Simulation summary

Formula, Space group, System, Method, Remark, Result, measured
W3MoS4Se4, "Cm, no. 8", +3% shear strain between [001] and [010], PBE+D3(BJ), -, calculated Eg (direct) 1.284 eV, -
B2NP, P-6m2, -, DFT-LDA, without LO-TO splitting, highest optical phonon frequency at Γ 1372 cm-1, -
La2Si2O7, "Fd-3m, no. 227", -, MACE-MPA-0+D3(BJ) (machine-learned potential), -, E_f -3.14 eV/atom, -
GeTiO4, "F-43m, no. 216", on the lattice of GeSiO4, BLYP, doubtful, electron band mass 0.74 mₑ, -
Sb2TaNbS8, -, "freestanding sheet, +1% biaxial strain in its plane", DFT (PBE), -, strain energy 2.197 meV per atom; mean normal membrane stress (tension positive) 0.869 N/m, -
Sr2Zr2O3Te3, "Pmmm, no. 47", -, SevenNet-0 (machine-learned potential), without LO-TO splitting, highest optical phonon frequency at Γ 834 cm-1, -
MnCrTi2, "Fm-3m, no. 225", -, MACE-MPA-0 (machine-learned potential), -, E_f -0.12 eV/atom, -
GaAl2As2P, "Cm, no. 8", +3.6% uniaxial strain along [100], DFT (PBE), -, mh* (harmonic average over directions) 0.211 mₑ; strain energy 11.04 meV per atom; uniaxial stress (tension positive) 4.308 GPa, -
GeSnSi4N8, P1, -, DFT (PBEsol), -, longest Si bond length in the first coordination shell 1.813 Å, -
HfTi7N8, "P2/m, no. 10", -, DFT-LDA, -, mean density of states in a window of roughly ±0.4 eV centred on EF 0.385 states/eV per atom, -
LaGdO2Se, "P3m1, no. 156", -, HSE06 hybrid DFT, -, magnetization M 1.40 μB per atom, -
HfSi2N4, Pm, -, WC, doubtful: it includes the strain energy of another functional's geometry, E_f -1.33 eV/atom, -
SiO2, P6222, "+1% biaxial strain in the (0001) plane, other dimensions held", PBE0@PBE, -, calculated Eg (direct) 8.343 eV, "unstrained SiO2 (P42/mnm): optical gap 8.75 eV (single crystal, 290 K, optical absorption threshold)"
8H-ZnS, "P63mc, no. 186", -2% biaxial strain in the (0001) plane, Stillinger-Weber (force field), -, strain energy 6.528 meV per atom; average in-plane stress (tensile positive) -3.062 GPa, -
TiWVC2, "R3m, no. 160", -, r2SCAN meta-GGA, -, atomic volume 11.1 Å3/atom, -
NaLiZrMoO6, R3, -, DFT (PBEsol), without LO-TO splitting, highest optical phonon frequency at Γ 875 cm-1, -